Calculated properties

## Pb2GaTaN4 in #99
DFT (PBEsol) results
a-axis length: 3.898 Å
lattice constant c: 7.702 Å
density: 10.23 g/cm^3
average nearest-neighbour interatomic distance: 2.054 Å
shortest Pb–neighbor distance in the first coordination shell: 2.250 Å
longest Pb bond length in the first coordination shell: 2.410 Å

## ilmenite CoMnO3
LDA (VWN) results
remark: not the ground state
net magnetic moment μ: 1.07 μB/atom
measured: saturation moment per atom 0.144 μB (ilmenite, extrapolated to 0 K and infinite field)

## SrPbRu2O6 in #121, (100)-plane biaxial strain: +1.6%
DFT (PBE) results
lattice constant c: 8.201 Å
density: 7.735 g/cm^3
average nearest-neighbour interatomic distance: 2.132 Å
shortest Sr–neighbor distance in the first coordination shell: 2.595 Å
longest Sr bond length in the first coordination shell: 2.830 Å
relative change in the (100) interplanar spacing: -1.558 %

## PdSeS in #14, under uniaxial strain of +1% in the [001] direction, other dimensions fixed
r2SCAN+rVV10 results
remark: without LO-TO splitting
highest Γ-point phonon frequency: 444 cm-1

## HfSnO4 in #123
DFT (PBEsol) results
remark: doubtful
static dielectric constant κ: 27.3

## ordered PbTi0.5Zr0.5O3 in #123
rSCAN results
calculated lowest direct bandgap: 2.686 eV

## MgMn6Sn6 in #191, (0001)-plane biaxial strain: -0.5%
DFT (PBEsol) results
a-axis length: 5.336 Å
lattice constant c: 8.815 Å
density: 8.146 g/cm^3
average nearest-neighbour interatomic distance: 2.700 Å
shortest Mn–neighbor distance in the first coordination shell: 2.668 Å
longest Mn bond length in the first coordination shell: 2.745 Å
measured: unstrained MgMn6Sn6 (P6/mmm): a = 5.524, c = 9.037 Å (single crystal, XRD)

## rutile GeO2 in P42/mnm, on the lattice of VO2
PET-OMat-S (machine-learned potential) results
remark: doubtful: it relaxed to a cell whose proportions differ from the given one's by over 8%
elastic stiffness constant C44: 111.1 GPa
Hill-averaged Poisson ratio: 0.227
polycrystalline P-wave velocity: 7.175 km/s
isotropic aggregate V_S: 4.263 km/s
Θ_D (elastic): 645.8 K
measured: unstrained GeO2 (P42/mnm): C44 161.5 GPa (single crystal, ultrasonics); unstrained GeO2 (rutile, P42/mnm): Poisson's ratio 0.256 (293 K, Hill average of single-crystal elastic constants, ultrasonic pulse), longitudinal speed of sound 8.56 km/s (298 K), transverse speed of sound 4.85 km/s (polycrystal); unstrained GeO2 (tetragonal, P42/mnm): Debye temperature 870 K

## Ge2As2Te5 in #164, (0001)-plane biaxial strain: -2.4%
rev-vdW-DF2 results
calculated lowest direct bandgap: 0.428 eV

## Pd5Hg in #156
PET-OMAD-S (machine-learned potential) results
elastic stiffness constant C44: 35.91 GPa
Hill-averaged Poisson ratio: 0.410
polycrystalline P-wave velocity: 4.067 km/s
isotropic aggregate V_S: 1.591 km/s
Θ_D (elastic): 215.8 K

## NiAuPd2In2 in #156, lattice parameters set to NiAuCu2In2 values
WC results
electronic density of states near the Fermi level (within about 0.2 eV): 0.410 states/eV per atom

## CuP2VSe6 in C2
rev-vdW-DF2 results
degree of spin polarisation around E_F: 94.61 %
maximum local spin moment: 1.931 μB

## NbW3S3Se5 in #8
r2SCAN+rVV10 results
remark: doubtful
electronic density of states near the Fermi level (within about 0.4 eV): 0.254 states/eV per atom

## aluminum phosphide in #216, lattice parameters set to AlAs values
PET-MAD-S 1.6+D3(BJ) (machine-learned potential) results
remark: without LO-TO splitting
highest Γ-point phonon frequency: 387 cm-1
measured: unstrained AlP (sphalerite, F-43m): zone-centre TO phonon 439 cm⁻¹ (298 K)

## MoSSe in #187, -0.5% strain applied along the [0001] axis
PBE+D3(BJ) results
lowest optical-branch frequency at the BZ center (negative for an imaginary mode): 35.20 cm-1

## manganese aluminum boride MAB phase
DFT (PBEsol) results
cell volume per atom: 8.8 Å3/atom
measured: volume 9.35 Å³/atom (diffraction)

## Cd5Hg2SeTe6 in Imm2
DFT (r2SCAN) results
calculated E_g: 0.55 eV

## ordered SnS1.8Se0.2, free-standing 2D crystal
HSE06@PBE results
calculated E_g: 1.93 eV

## In3BP4 in P-43m
GW (G0W0 from PBE) results
calculated lowest direct bandgap: 1.391 eV

## Re2ZnAl in P4/mmm
PW91 results
calculated E_g: 0.00 eV

## AlB2-type thorium disilicide
DFT (r2SCAN) results
formation energy from the elements: -0.63 eV/atom
measured: formation enthalpy -174.1 kJ/mol (hexagonal, 298 K)

## HfZr2O6 in #5
DFT (PBE) results
calculated lowest direct bandgap: 4.645 eV

## Li2PdH4 in I4/mmm, -3% biaxial strain in the (001) plane
DFT (PBE) results
static dielectric constant κ: 9.3

## MgAl2SnO6 in R32, at 12 GPa
DFT (r2SCAN) results
a-axis length: 5.016 Å
lattice constant c: 12.40 Å
density: 5.400 g/cm^3
average nearest-neighbour interatomic distance: 1.876 Å
shortest Al–neighbor distance in the first coordination shell: 1.834 Å
longest Al bond length in the first coordination shell: 1.894 Å